## orthorhombic IrGeP (Pmn2$_1$)
r²SCAN results
calculated electronic band gap: 0.17 eV

## BiScTe3 (R3m)
r²SCAN+rVV10 results
calculated electronic band gap: 1.00 eV

## VO2(B) (C2/m)
r²SCAN+U results
calculated electronic band gap: 0.00 eV
measured: band gap 0.6 eV (give or take 0.1, in a phase that strain holds, at an unstated temperature, by infrared spectroscopy and ellipsometry, on a twinned crystal)

## monoclinic SrMoF$_5$ (strontium molybdenum fluoride) (C2/c)
r²SCAN+U results
calculated electronic band gap: 4.09 eV

## trigonal InGeSe$_3$ (P-31m)
r²SCAN+rVV10 results
calculated electronic band gap: 1.03 eV

## pyrochlore Sc$_2$Ge$_2$O$_7$
r²SCAN results
calculated electronic band gap: 4.26 eV

## ThPt2B2C (I4/mmm)
r²SCAN results
calculated electronic band gap: 0.00 eV
measured: band gap 0 eV (LuNi2B2C type, a metal, no gap)

## Hf$_2$TlC MAX phase
r²SCAN results
calculated electronic band gap: 0.00 eV

## BaGa2Sb2O7 (R32)
r²SCAN results
calculated electronic band gap: 3.67 eV

## orthorhombic LaTiAsO$_2$ (Cmcm)
r²SCAN results
calculated electronic band gap: 0.00 eV

## tetragonal PtGaO$_4$ (platinum gallium oxide) (I4$_1$md)
r²SCAN results
calculated electronic band gap: 0.00 eV

## monoclinic Cs$_2$SrP$_2$O$_7$ (C2/c)
r²SCAN results
calculated electronic band gap: 5.73 eV

## V2O5 (P21/c)
r²SCAN+rVV10 results
calculated electronic band gap: 2.45 eV
measured: V2O5 (Pmmn): band gap 2.23 eV

## rhombohedral RbNdO$_2$ (rubidium neodymium oxide) (R-3m)
r²SCAN results
remark: 4f levels left out
calculated electronic band gap: 3.85 eV

## monoclinic Sr$_2$ZnO$_3$ (strontium zinc oxide) (C2/c)
r²SCAN results
calculated electronic band gap: 3.14 eV

## orthorhombic TiRhAs (titanium rhodium arsenide) (Pnma)
r²SCAN results
calculated electronic band gap: 0.00 eV

## tetragonal Cu$_3$PS$_4$ (I-42m)
r²SCAN results
calculated electronic band gap: 1.26 eV

## K2Pb2Ge2O7 (P-3)
r²SCAN results
calculated electronic band gap: 3.51 eV

## tetragonal RbInTe$_2$ (rubidium indium telluride) (I4/mcm)
r²SCAN+rVV10 results
calculated electronic band gap: 1.41 eV

## Cu2MgSiSe3S (Cm)
r²SCAN results
calculated electronic band gap: 1.46 eV

## ZnFeAlO4 (Imma)
r²SCAN+U results
calculated electronic band gap: 2.01 eV

## Ti3SnO8 (Immm)
r²SCAN results
calculated electronic band gap: 2.21 eV

## tetragonal HfNi$_4$As$_2$ (hafnium nickel arsenide) (P4$_2$/mnm)
r²SCAN results
calculated electronic band gap: 0.00 eV

## tetragonal Ca$_2$CoSi$_2$O$_7$ (P-42$_1$m)
r²SCAN+U results
calculated electronic band gap: 3.67 eV